Computed values

GGA-PBE run on Hf9W3CrAs in No. 194 finished: magnetic moment = 0.00 μB per atom
PBE+U run on Ba3Fe2TiO8 in No. 40 finished: magnetic moment = 0.00 μB per atom
GGA-PBEsol run on VAg3 in No. 221, [111] axis strained by +1%, remaining dimensions unchanged finished: magnetic moment = 0.89 μB per atom
GGA-PBEsol run on Na2Mn3VO8 in No. 166 finished: magnetic moment = 0.72 μB per atom
GGA-PBE run on Co3Sn2S2 in No. 166, (0001)-plane biaxial strain: +1%, cell clamped out of plane finished: magnetic moment = 0.14 μB per atom; vs experiment: unstrained Co3Sn2S2 (R-3m): saturation moment per atom = 0.1314 μB (single crystal, magnetisation)
GGA-PBEsol run on CoNiO2 in P2/m, -3% biaxial strain in the (010) plane finished: magnetic moment = 0.00 μB per atom
GGA-PBEsol run on Ti2MnOs in Fm-3m, at 1.5 GPa finished: magnetic moment = 0.12 μB per atom
GGA-PBEsol run on MnNiO2 in C2/m, on the lattice of FeNiO2 finished: magnetic moment = 0.00 μB per atom